Simulation summary

Task: estimate the r2SCAN result for PbSn2ZnS4 [Cm] (+3% (100) biaxial strain).
Answer: lattice constant a 15.00 Å, cell length b 4.090 Å, c-axis lattice parameter 7.103 Å, mass per unit volume 5.022 g cm⁻³, nearest-neighbor distance averaged over all atoms 2.489 Å and shortest Pb nearest-neighbour distance 2.743 Å

Task: estimate the r2SCAN result for LuWO4 [P2/c] (+2.4% (010) biaxial strain).
Answer: lattice constant a 5.170 Å, cell length b 5.346 Å, c-axis lattice parameter 5.265 Å, mass per unit volume 9.741 g cm⁻³, nearest-neighbor distance averaged over all atoms 1.967 Å and shortest Lu nearest-neighbour distance 2.260 Å

Task: estimate the r2SCAN result for Ag4SnSb [P4/mmm] (+0.5% biaxial strain in the (110) plane).
Answer: lattice constant a 3.779 Å, c-axis lattice parameter 8.587 Å, mass per unit volume 9.100 g cm⁻³, nearest-neighbor distance averaged over all atoms 2.851 Å, shortest Sn nearest-neighbour distance 2.842 Å and maximum distance from Sn to its first-shell neighbors 3.044 Å

Q: What does r2SCAN give for Cr2Mn3Al [P4/mmm] (+1.5% (001) biaxial strain)?
A: The lattice constant a is 2.851 Å, the c-axis lattice parameter is 8.451 Å, the mass per unit volume is 7.150 g cm⁻³, the nearest-neighbor distance averaged over all atoms is 2.415 Å, the shortest Cr nearest-neighbour distance is 2.367 Å and the maximum distance from Cr to its first-shell neighbors is 2.472 Å.

Q: What does r2SCAN give for SnSi3 [R-3m] (-1.5% biaxial strain in the (0001) plane)?
A: The lattice constant a is 3.986 Å, the c-axis lattice parameter is 40.09 Å, the mass per unit volume is 3.666 g cm⁻³, the nearest-neighbor distance averaged over all atoms is 2.403 Å, the shortest Si nearest-neighbour distance is 2.343 Å and the maximum distance from Si to its first-shell neighbors is 2.601 Å.

Task: estimate the r2SCAN result for B2 ruthenium aluminide.
Answer: lattice constant a 2.982 Å, mass per unit volume 8.021 g cm⁻³, nearest-neighbor distance averaged over all atoms 2.582 Å, shortest Ru nearest-neighbour distance 2.582 Å and maximum distance from Ru to its first-shell neighbors 2.582 Å
Measurements on it find a = 2.992 Å (quoted from Fleischer et al.) and a density of 7.95 g/cm³ (B2).

Q: What does r2SCAN give for InGa2BAs4 [R3m] (-2.4% (0001) biaxial strain)?
A: The lattice constant a is 3.845 Å, the c-axis lattice parameter is 39.50 Å, the mass per unit volume is 5.563 g cm⁻³, the nearest-neighbor distance averaged over all atoms is 2.315 Å, the shortest In nearest-neighbour distance is 2.519 Å and the maximum distance from In to its first-shell neighbors is 2.602 Å.

Q: What does r2SCAN give for YScInN3 [P3m1]?
A: The lattice constant a is 3.340 Å, the c-axis lattice parameter is 8.019 Å, the mass per unit volume is 6.232 g cm⁻³, the nearest-neighbor distance averaged over all atoms is 2.323 Å, the shortest Sc nearest-neighbour distance is 2.274 Å and the maximum distance from Sc to its first-shell neighbors is 2.330 Å.

Task: estimate the HSE06 result for Hf2ZrTiO8 [Cmmm].
Answer: lattice constant a 6.735 Å, cell length b 6.738 Å, c-axis lattice parameter 6.312 Å, mass per unit volume 7.236 g cm⁻³ and nearest-neighbor distance averaged over all atoms 2.015 Å

Task: estimate the r2SCAN result for L10 NiFe [P4/mmm] (+0.5% biaxial strain in the (110) plane).
Answer: lattice constant a 2.514 Å, c-axis lattice parameter 3.545 Å, mass per unit volume 8.492 g cm⁻³, nearest-neighbor distance averaged over all atoms 2.502 Å, shortest Ni nearest-neighbour distance 2.502 Å and maximum distance from Ni to its first-shell neighbors 2.518 Å
Experiment gives unstrained NiFe (tetrataenite, P4/mmm) a density of 8.275 g/cm³ (calculated from cell). Experiment gives unstrained NiFe (tetrataenite, tetraauricupride type, P4/mmm) a = 2.533, c = 3.582 Å (primitive tetragonal cell, Z=1).

Task: estimate the r²SCAN+D3(BJ) result for 3R-MoSSe [R3m] (P = 2 GPa).
Answer: lattice constant a 3.220 Å, c-axis lattice parameter 18.41 Å, mass per unit volume 6.238 g cm⁻³, nearest-neighbor distance averaged over all atoms 2.438 Å, shortest Se nearest-neighbour distance 2.514 Å and maximum distance from Se to its first-shell neighbors 2.514 Å

Task: estimate the r2SCAN result for 4H-Ag [P63/mmc] (-2.4% uniaxial strain along [11-20]).
Answer: lattice constant a 2.917 Å, c-axis lattice parameter 9.498 Å, mass per unit volume 10.43 g cm⁻³, nearest-neighbor distance averaged over all atoms 2.840 Å, shortest Ag nearest-neighbour distance 2.840 Å and maximum distance from Ag to its first-shell neighbors 2.917 Å
When unstrained Ag (Fm-3m) is measured, the density is 10490 kg/m³ (>99% pure). When unstrained Ag (P63/mmc) is measured, a = 2.886, c = 10 Å (diffraction).

Q: What does r2SCAN give for KNbS2 [P-6m2]?
A: The lattice constant a is 3.459 Å, the c-axis lattice parameter is 7.772 Å, the mass per unit volume is 4.044 g cm⁻³ and the nearest-neighbor distance averaged over all atoms is 2.660 Å.

Q: What does r2SCAN give for GaAlAsSb [P3m1] (P = 4 GPa)?
A: The lattice constant a is 4.085 Å, the c-axis lattice parameter is 6.757 Å, the mass per unit volume is 4.988 g cm⁻³, the nearest-neighbor distance averaged over all atoms is 2.469 Å, the shortest Al nearest-neighbour distance is 2.466 Å and the maximum distance from Al to its first-shell neighbors is 2.630 Å.

Task: estimate the PBEsol result for Sn5S2Te3 [Cm] (-1% biaxial strain in the (001) plane).
Answer: lattice constant a 7.375 Å, cell length b 4.258 Å, c-axis lattice parameter 17.74 Å, mass per unit volume 6.264 g cm⁻³, nearest-neighbor distance averaged over all atoms 2.973 Å and shortest S nearest-neighbour distance 2.880 Å

Task: estimate the r2SCAN result for Zr2CoNi [P21/m] (-0.5% biaxial strain in the (001) plane).
Answer: lattice constant a 5.200 Å, cell length b 4.013 Å, c-axis lattice parameter 6.517 Å, mass per unit volume 7.689 g cm⁻³, nearest-neighbor distance averaged over all atoms 2.620 Å and shortest Co nearest-neighbour distance 2.609 Å

Task: estimate the HSE06 result for AlNbO4 [Pnc2] (+2.4% uniaxial strain along [100]).
Answer: lattice constant a 4.924 Å, cell length b 4.544 Å, c-axis lattice parameter 5.440 Å, mass per unit volume 5.017 g cm⁻³, nearest-neighbor distance averaged over all atoms 1.899 Å and shortest Al nearest-neighbour distance 1.867 Å

Q: What does r2SCAN give for MgGa2HfO6 [R3]?
A: The lattice constant a is 5.135 Å, the c-axis lattice parameter is 13.78 Å, the mass per unit volume is 6.941 g cm⁻³, the nearest-neighbor distance averaged over all atoms is 1.948 Å and the mean Ga–neighbor distance (6 nearest neighbors) is 2.021 Å.

Task: estimate the r2SCAN result for Nb2Rh2In [I4/mmm].
Answer: lattice constant a 3.224 Å, c-axis lattice parameter 16.22 Å, mass per unit volume 9.978 g cm⁻³, nearest-neighbor distance averaged over all atoms 2.720 Å and mean Nb–neighbor distance (14 nearest neighbors) 2.961 Å

Q: What does r2SCAN give for Ca2AgIn [P4/mmm]?
A: The lattice constant a is 5.361 Å, the c-axis lattice parameter is 3.726 Å, the mass per unit volume is 4.697 g cm⁻³ and the nearest-neighbor distance averaged over all atoms is 3.264 Å.

Task: estimate the r2SCAN result for Ca5Ga [P4/mmm].
Answer: lattice constant a 3.765 Å, c-axis lattice parameter 15.39 Å, mass per unit volume 2.056 g cm⁻³ and nearest-neighbor distance averaged over all atoms 3.476 Å

Task: estimate the r2SCAN result for Pd2CuSn4 [R-3m] (P = 4 GPa).
Answer: lattice constant a 4.244 Å, c-axis lattice parameter 26.91 Å, mass per unit volume 8.915 g cm⁻³, nearest-neighbor distance averaged over all atoms 2.638 Å, shortest Sn nearest-neighbour distance 2.655 Å and maximum distance from Sn to its first-shell neighbors 3.408 Å

Q: What does HSE06 give for Fr2NaInF6 [Fm-3m]?
A: The lattice constant a is 9.095 Å, the mass per unit volume is 6.162 g cm⁻³ and the nearest-neighbor distance averaged over all atoms is 2.358 Å.

Task: estimate the HSE06 result for AlScIn2N4 [I4/mmm] (P = 8 GPa).
Answer: lattice constant a 4.454 Å, c-axis lattice parameter 8.779 Å, mass per unit volume 6.818 g cm⁻³, nearest-neighbor distance averaged over all atoms 2.138 Å and mean distance between the aluminum site and the 6 closest atoms 2.162 Å

Q: What does r2SCAN give for L12 NbIr3?
A: The lattice constant a is 3.899 Å, the mass per unit volume is 18.75 g cm⁻³, the nearest-neighbor distance averaged over all atoms is 2.757 Å and the mean Ir–neighbor distance (12 nearest neighbors) is 2.757 Å.
In experiments on NbIr3 (Pm-3m), a = 3.89 Å (diffraction) and the density is 18.8 g/cm³ (L12).

Task: estimate the r2SCAN result for K2NbBiO6 [Fm-3m].
Answer: lattice constant a 8.159 Å, mass per unit volume 5.822 g cm⁻³ and nearest-neighbor distance averaged over all atoms 2.174 Å

Q: What does r²SCAN+rVV10 give for hexagonal boron nitride (P = 6 GPa)?
A: The lattice constant a is 2.491 Å, the c-axis lattice parameter is 5.903 Å, the mass per unit volume is 2.598 g cm⁻³, the nearest-neighbor distance averaged over all atoms is 1.438 Å, the shortest N nearest-neighbour distance is 1.438 Å and the maximum distance from N to its first-shell neighbors is 1.438 Å.
Experiment gives BN (hexagonal (h-BN), P63/mmc) at ambient pressure a density of 2.18 g/cm³. Experiment gives BN (hexagonal, graphite type, P63/mmc) at ambient pressure a = 2.51, c = 6.69 Å (298 K).

Task: estimate the r2SCAN result for Sr4SbPBr2 [I-4m2] (P = 2 GPa).
Answer: lattice constant a 6.293 Å, c-axis lattice parameter 13.00 Å, mass per unit volume 4.278 g cm⁻³, nearest-neighbor distance averaged over all atoms 3.070 Å, shortest Br nearest-neighbour distance 3.147 Å and maximum distance from Br to its first-shell neighbors 3.318 Å

Q: What does r2SCAN give for Mg2NiN2 [C2/m] (+1.5% (001) biaxial strain)?
A: The lattice constant a is 10.57 Å, the cell length b is 4.165 Å, the c-axis lattice parameter is 6.645 Å, the mass per unit volume is 3.666 g cm⁻³, the nearest-neighbor distance averaged over all atoms is 1.933 Å and the shortest Ni nearest-neighbour distance is 1.793 Å.

Task: estimate the PBEsol result for digallium tritelluride [Cm].
Answer: lattice constant a 7.249 Å, cell length b 12.44 Å, c-axis lattice parameter 4.141 Å, mass per unit volume 5.657 g cm⁻³, nearest-neighbor distance averaged over all atoms 2.597 Å and mean Ga–neighbor distance (4 nearest neighbors) 2.640 Å
As measured, Ga2Te3 (zinc blende, F-43m) has a density of 5.57 g/cm³.

Task: estimate the HSE06 result for AlGa3S2Se4 [Cm].
Answer: lattice constant a 13.30 Å, cell length b 7.025 Å, c-axis lattice parameter 6.993 Å, mass per unit volume 3.673 g cm⁻³, nearest-neighbor distance averaged over all atoms 2.303 Å and angle between the a and c axes of the conventional cell 121.5 deg

Q: What does r2SCAN give for Nb4Co3Ir [I4/mmm]?
A: The lattice constant a is 5.587 Å, the c-axis lattice parameter is 7.406 Å, the mass per unit volume is 10.64 g cm⁻³, the nearest-neighbor distance averaged over all atoms is 2.707 Å, the shortest Co nearest-neighbour distance is 2.707 Å and the maximum distance from Co to its first-shell neighbors is 2.794 Å.